First-principles data

Po₂SSeZn₄ [I4̄, tetragonal], [110] axis strained uniaxially by +1%; GAM; volume 28.8 Å^3/atom
cubic antiperovskite AlLa₃N; vdW-DF-cx; volume 26.1 Å^3/atom
eta-N₂Ti₃; HSE; volume 11.0 Å^3/atom
Cs2SnSb2 [Ibam]; mBEEF; volume 49.1 Å^3/atom
Al₇As₂Sb₅ [R3m, rhombohedral], [112̄0] axis strained uniaxially by +2%; GGA-PBEsol; volume 27.6 Å^3/atom
germanium [P4₃2₁2, tetragonal]; DFT-LDA; volume 20.0 Å^3/atom [lab value: volume = 20.45 Å³/atom (diffraction)]
Ge₄SiSn₃ [Amm2, orthorhombic]; N12; volume 26.7 Å^3/atom
BaOSnSr₂ [P4/mmm, tetragonal]; DFT-LDA; volume 27.2 Å^3/atom
AsIn₂Sb [P4̄m2, tetragonal]; GGA-PBEsol; volume 31.4 Å^3/atom
OsPt₅ [Cmmm, orthorhombic]; r²SCAN; volume 15.1 Å^3/atom
silicon monophosphide [C2/m, monoclinic]; vdW-DF3-opt2; volume 20.1 Å^3/atom [lab value: SiP (Cmc21): volume = 20.64 Å³/atom (293 K, diffraction)]
Au3TaSe4 [P-43m]; r²SCAN (remark: doubtful: two programs disagree under PBEsol); volume 28.1 Å^3/atom